Simulation summary

[GW (G₀W₀@PBE)] trigonal C5Si (P3m1, no. 156), (0001) biaxial strain, ε = -0.75%: calculated band gap = 1.90 eV
[PBE] tetragonal Ca2GaSbO6 (P4/mmm, no. 123): calculated band gap = 0.99 eV
[PBE] monoclinic iron oxychloride (FeOCl) (P2/c, no. 13): calculated band gap = 0.26 eV; vs experiment: FeOCl (Pmmn): band gap 1.9 eV
[PBE] monoclinic PbCdSe2 (Cm, no. 8): calculated band gap = 0.00 eV
[HSE06@PBE] rhombohedral ordered Cs0.5Na0.5F (R-3m, no. 166), (0001) biaxial strain, ε = +0.5%: calculated band gap = 7.49 eV
[LDA] rhombohedral ScYO3 (R3c, no. 161): calculated band gap = 4.52 eV; vs experiment: ScYO3 (amorphous): band gap 6.0 eV (film)
[GW (G₀W₀@PBEsol)] tetragonal ordered Sn0.25Si0.75 (P-4m2, no. 115): calculated band gap = 0.56 eV
[PBE] rhombohedral ZnNiC2O6 (R-3, no. 148): calculated band gap = 1.66 eV
[PBE] wurtzite indium phosphide (P6_3mc, no. 186), +1.6% [1-100] uniaxial strain: calculated band gap = 0.45 eV; vs experiment: InP (P63mc): band gap 1.42 eV (nanostructure, 300 K, photoluminescence)
[HSE06] monoclinic ordered Al0.5In0.5N (C2/m, no. 12): calculated band gap = 2.80 eV; vs experiment: Al0.5In0.5N (alloy, wurtzite, P63mc): optical gap 2.56 eV (film, sputtered on sapphire, degenerate n-type 10^20-10^21 cm-3, Burstein-Moss shifted)
[HSE06] trigonal WPtSe4 (P3m1, no. 156): calculated band gap = 0.00 eV
[PBE] trigonal PdNiAu2Sn4 (P-3m1, no. 164), (0001) in-plane biaxial strain of +2.4%, no out-of-plane cell relaxation: calculated band gap = 0.00 eV
[r2SCAN] anatase-type ZrO2 (I41/amd), +2% biaxial strain in the (001) plane: calculated band gap = 4.23 eV; vs experiment: ZrO2 (phase not stated): band gap 5.8 eV (gate oxide)
[HSE06@PBE] trigonal hafnium silicate (HfSiO4) (P-3m1, no. 164): calculated band gap = 5.42 eV; vs experiment: HfSiO4 (amorphous): band gap 6.0 eV
[PBE] tetragonal BaPbZr2O6 (P4/mmm, no. 123), (001) biaxial strain, ε = +0.5%: calculated band gap = 3.25 eV
[PBE+U] monoclinic TiWO5 (Cc, no. 9): calculated band gap = 2.05 eV